{"compound": "orthorhombic ordered Sn₀.₅Ge₀.₅O₂", "space_group": "Cmmm", "system": "at 2.5 GPa", "method": "DFT-PBEsol", "maximum distance from Ge to its first-shell neighbors [angstrom]": 1.939, "relative volume change [%]": -1.134}
{"compound": "AlVTe₄", "system": "free-standing 2D crystal, -0.8% biaxial strain in its plane", "method": "DFT-PBEsol", "net magnetization [μB/atom]": 0.17}
{"compound": "FeBr₂ (iron dibromide)", "system": "free-standing 2D crystal", "method": "PET-OMat-S (machine-learned potential)", "frequency of the lowest Γ-point optical mode (negative values denote imaginary frequencies) [cm-1]": 87.30}
{"compound": "hexagonal Hf₉WFe₃P", "space_group": "P6₃/mmc", "method": "DFT-PBE", "highest spin magnetic moment among all atomic sites [μ_B]": 1.360}
{"compound": "trigonal ScCu₂InO₄", "space_group": "P3̄m1", "system": "+1% biaxial strain in the (0001) plane", "method": "MACE-MPA-0 (machine-learned potential)", "frequency of the lowest Γ-point optical mode (negative values denote imaginary frequencies) [cm-1]": 35.51}
{"compound": "Sc6FeTe2", "space_group": "P-62m", "method": "DFT-PBEsol", "heat of formation [eV per atom]": -0.67}
{"compound": "2H-carborundum", "space_group": "P6₃mc", "system": "+2.4% biaxial strain in the (10-10) plane, other dimensions held", "method": "GFN1-xTB (tight binding)", "CBM effective mass [m_e]": 0.57, "experiment": "unstrained SiC (α, P63mc): electron mass 0.6 m_e (averaged effective mass)"}
{"compound": "LaCd2Ge2", "space_group": "P-3m1", "method": "PET-OMat-S (machine-learned potential)", "V/N [Å3/atom]": 25.4}
{"compound": "orthorhombic ordered Cd₀.₂₅Zn₀.₇₅", "space_group": "Pmm2", "system": "+1.6% uniaxial strain along [010]", "method": "DFT-PBEsol", "remark": "doubtful: it relaxed to a cell whose proportions differ from the given one's by over 8%", "V/N [Å3/atom]": 15.3}
{"compound": "pyrite-type tin(IV) oxide", "method": "rigid-ion Morse (force field)", "V/N [Å3/atom]": 11.1, "experiment": "SnO2 (P42/mnm): volume 11.91 Å³/atom (diffraction)"}
{"compound": "AuMn", "space_group": "Pm-3m", "method": "MS2", "remark": "not the ground state", "V/N [Å3/atom]": 16.2}
{"compound": "trigonal Mg₂SiO₄ (dimagnesium silicate)", "space_group": "P3̄m1", "method": "SevenNet-0+D3(BJ) (machine-learned potential)", "heat of formation [eV per atom]": -2.88, "experiment": "Mg2SiO4 (Pnma): formation enthalpy -2174 kJ/mol (298 K)"}
{"compound": "cubic strontium zirconium oxide", "method": "DFT-PBE", "V/N [Å3/atom]": 14.4, "experiment": "SrZrO3 (Pnma): volume 13.79 Å³/atom (diffraction)"}
{"compound": "cubic Cu₂O (dicopper oxide)", "space_group": "Pn3̄m", "system": "at 4 GPa", "method": "GW (G0W0 from PBE)", "calculated Eg^dir [eV]": 1.198, "experiment": "Cu2O (cuprite, Pn-3m) at ambient pressure: band gap 2.1 eV"}
{"compound": "trigonal Cd₄Zn₂S₅Te", "space_group": "P3m1", "system": "at 1 GPa", "method": "PET-OMAD-S (machine-learned potential)", "frequency of the lowest Γ-point optical mode (negative values denote imaginary frequencies) [cm-1]": 22.07}
{"compound": "CoAuSi4", "space_group": "R-3m", "system": "+1.6% biaxial strain in the (10-10) plane", "method": "DFT-PBE", "average DOS within approximately ±0.2 eV of the Fermi level [states/eV per atom]": 0.378, "strain energy per atom [meV/atom]": 4.433, "mean in-plane stress (negative in compression) [GPa]": 2.897}
{"compound": "monoclinic ordered Mg₀.₅Cd₀.₅CuO₂", "space_group": "Pm", "method": "DFT-PBEsol", "V/N [Å3/atom]": 12.4}
{"compound": "tetragonal ordered W₀.₅Mo₀.₅Ge₀.₅Si₁.₅", "space_group": "P4mm", "system": "+2.4% biaxial strain in the (001) plane", "method": "PET-MAD-S 1.6 (machine-learned potential)", "strain energy per atom [meV/atom]": 20.85, "mean in-plane stress (negative in compression) [GPa]": 9.841}
{"compound": "monoclinic GeCSi₆", "space_group": "Cm", "method": "PET-OMat-S (machine-learned potential)", "V/N [Å3/atom]": 17.9}
{"compound": "SnGe", "space_group": "F-43m", "method": "PET-OMAD-S (machine-learned potential)", "compression modulus [GPa]": 49}
{"compound": "rhombohedral AgNiAsBr", "space_group": "R3m", "system": "at 4.5 GPa", "method": "DFT (r2SCAN)", "average DOS within approximately ±0.2 eV of the Fermi level [states/eV per atom]": 0.620, "Fermi velocity averaged over the Fermi surface [10⁵ m/s]": 3.404}
{"compound": "trigonal InAl₂Sb₃", "space_group": "P3m1", "system": "at 1.5 GPa", "method": "MACE-MPA-0+D3(BJ) (machine-learned potential)", "frequency of the lowest Γ-point optical mode (negative values denote imaginary frequencies) [cm-1]": 34.45}
{"compound": "cubic MnFePd₆", "space_group": "Fm3̄m", "method": "AM05", "average DOS within approximately ±0.2 eV of the Fermi level [states/eV per atom]": 0.785, "spin polarisation near the Fermi level [%]": -17.68, "highest spin magnetic moment among all atomic sites [μ_B]": 3.930}
{"compound": "hexagonal CuIO₃", "space_group": "P6₃", "method": "MACE-MPA-0 (machine-learned potential)", "remark": "doubtful: it relaxed to a cell whose proportions differ from the given one's by over 8%", "V/N [Å3/atom]": 15.7}
{"compound": "gamma′-tetrairon mononitride", "space_group": "Pm3̄m", "method": "revTPSS", "net magnetization [μB/atom]": 2.00, "experiment": "saturation moment per atom 1.8 μB"}
{"compound": "orthorhombic Pb₂SnSSe₂", "space_group": "Immm", "system": "-1.5% uniaxial strain along [100]", "method": "PET-OMat-S (machine-learned potential)", "V/N [Å3/atom]": 28.3}
{"compound": "β-quartz silicon(IV) oxide", "method": "mBJ", "remark": "doubtful", "directional harmonic mean hole mass ⟨1/mh*⟩⁻¹ [m_e]": 3.594}
{"compound": "orthorhombic Ag₂HOI", "space_group": "Pnma", "method": "DFT-PBEsol", "frequency of the lowest Γ-point optical mode (negative values denote imaginary frequencies) [cm-1]": -34.25}
{"compound": "Hf2TaNb2C5", "space_group": "C2/m", "method": "DFT (r2SCAN)", "V/N [Å3/atom]": 11.6}
{"compound": "tetragonal ordered CsSn₀.₅Ge₀.₅Cl₃", "space_group": "P4/mmm", "method": "DFT-PBEsol", "frequency of the lowest Γ-point optical mode (negative values denote imaginary frequencies) [cm-1]": -128.0}
{"compound": "Ir2PtPdSi4", "space_group": "Pm", "method": "DFT-PBEsol", "mean distance between the palladium site and the 10 closest atoms [angstrom]": 2.669}
{"compound": "trigonal Ba₂ZrVS₆", "space_group": "P3̄m1", "method": "SevenNet-l3i5 (machine-learned potential)", "heat of formation [eV per atom]": -1.57}